[r²SCAN] orthorhombic Pr2Pt3Ga5 (Ibam): V/N = 19.1 Å³ per atom
[LDA] cubic Sc3TlB (Pm-3m): E_f = -0.40 eV/atom
[r²SCAN] tetragonal Ni2Pt3 (I4/mmm), (103) surface: γ_surf = 1.97 J/m²
[r²SCAN] Fe2Co3Ge (P-3m1): net magnetization = 1.83 μB per atom
[the study of doping limits (r2SCAN, against HSE06's band edges)] monoclinic Mg10TiSnO8(BO3)4 (C2/m): p-type doping limit relative to the valence band maximum = 1.87 eV
[r²SCAN] SrCeO3 (Pnma), (001) surface: γ_surf = 0.97 J/m²
[r²SCAN] tetragonal MnRu5Ga4 (P4/mmm): mean formation energy of a set of vacancies = 0.98 eV
[r²SCAN] trigonal HfAl4C4 (P-3m1), F in an interstitial position (F_i): interstitial fluorine binding energy = 1.28 eV, excess volume of the cell with one added F atom over the pristine cell = 7.2 Å3, ΔM_tot of the cell on adding one F atom = 0.00 μB
[r²SCAN] tetragonal SrSnO3 (I4/mcm), (211) surface: γ_surf = 1.44 J/m²
[HSE06] orthorhombic Sr2La2O5 (Cmce): V/N = 15.9 Å³ per atom
[r²SCAN] hexagonal Y4InN3 (P63/mmc): V/N = 17.9 Å³ per atom
[r2SCAN+rVV10] trigonal ZrTeS (P3m1), neutral S vacancy (VS): change in net spin moment caused by a single vacancy = 0.00 μB
[r2SCAN+rVV10] ScAlN2 (Pna21): net magnetization = 0.00 μB per atom
[r²SCAN] NaSi (C2/c), (001) surface: γ_surf = 0.35 J/m²
[r2SCAN+rVV10] wurtzite LiBr (P63mc): net magnetization = 0.00 μB per atom
[r²SCAN] Ti2NbTl (Cmcm): V/N = 18.3 Å³ per atom
[r2SCAN+U] triclinic Sr15Ni16VO48 (P1): calculated density = 5.25 g cm⁻³, E_compound − E_competing phases = 78 meV/atom
[an optimally tuned hybrid (PBE-based)] CaTi3O7 (Pnma): computed smallest vertical gap minus fundamental gap at the optimally tuned hybrid level = 0.00 eV, optimally tuned short-range exact-exchange fraction = 26.8 %, quadratic spread of the Wannier function used to tune the functional = 1.01 Å²
[r²SCAN] KNb6S8 (P-3): shear modulus = 63 GPa, Young's modulus = 157 GPa
[r²SCAN] YScO2(O2) (Cm): clamped-ion dielectric permittivity ε(∞) = 4.20, lowest optical phonon frequency ω_opt(Γ) = 166 1/cm, highest zone-centre vibrational frequency including the LO shift = 908 1/cm, average frequency ω_avg of the polar lattice vibrations = 317 1/cm
[HSE06] trigonal MgZnO2 (P3m1): computed smallest valence-to-conduction band separation at the same k-point = 3.56 eV [observed: MgZnO2 (alloy, P63mc): band gap = 4.5 eV (film)]
[HSE06] orthorhombic ZnIn2GeN4 (Pmn21): computed smallest valence-to-conduction band separation at the same k-point = 1.74 eV
[r2SCAN, with the LDA for the positron] cubic CdZn3Se4 (P-43m): defect-free positron lifetime τ_bulk = 241 ps
[r²SCAN] triclinic Rb8Li8Mg7VO16 (P1): V/N = 14.4 Å³ per atom
[HSE06] BaBi2 (P21/m): computed band gap Eg = 0.00 eV
[r2SCANh] AlSiCN (P3m1): computed band gap Eg = 4.50 eV
[r2SCAN0] monoclinic Y8Si7O25(SO3) (Cm): V/N = 12.8 Å³ per atom
[r²SCAN] cubic HfNi4Pd (F-43m), (100) surface: γ_surf = 2.41 J/m²
[r²SCAN] CsPd5As3 (Cmcm): calculated density = 8.25 g cm⁻³, E_compound − E_competing phases = 23 meV/atom, cohesive energy per atom = 3.76 eV/atom, Fermi-level density of states = 0.46 per eV per atom
[r2SCAN+rVV10] Hf2Zr2O (P4/mmm): bulk elastic modulus = 141 GPa
[r2SCAN+rVV10] orthorhombic Ge4Se9 (Pca21): net magnetization = 0.00 μB per atom
[r²SCAN] cubic V3Ni (Pm-3n): shear modulus = 105 GPa, Young's modulus = 268 GPa